Simulation summary

Formula  Space group  Theory  Calculated least direct gap [eV]  experiment
CrRuF8  P-1, triclinic  r²SCAN+rVV10  0.27  -
Sr2HfO4  Cmce  DFT-HSE06  5.50  -
Lu2I3Cl3  R3  r²SCAN+rVV10  3.69  -
Mn3Cr2Se6  P-3m1  r²SCAN+rVV10  1.07  -
K5As2O4(N3)3  P1, triclinic  DFT-HSE06  5.42  -
CrNbO4  Pnc2  DFT-HSE06  3.61  CrNbO4 (alloy, P42/mnm): band gap = 2.39 eV (UV-vis diffuse reflectance)
Th3Ni3Bi4  I-43d, cubic  DFT-PBE  0.80  -
Ca2MnSbO6  P2_1/c, monoclinic  DFT-PBE  0.86  -
Rb3Mn2Pd2F12  Pmm2, orthorhombic  r²SCAN+U  1.18  -
LiSrAuC4  P1, triclinic  DFT-r2SCAN  3.19  -
Ba2AgBSe4  C222, orthorhombic  DFT-HSE06  1.98  -
Hf3Rh3BiSb2  P3m1  DFT-HSE06  1.67  -
GaSeBr  Pnnm, orthorhombic  r²SCAN+rVV10  2.51  -
K4CuO4  I4/m, tetragonal  r²SCAN+rVV10  0.52  -
Rb2NaLaAs2  Ibam, orthorhombic  DFT-HSE06  1.64  -
LiIrP2  P63/mmc  DFT-HSE06  0.61  -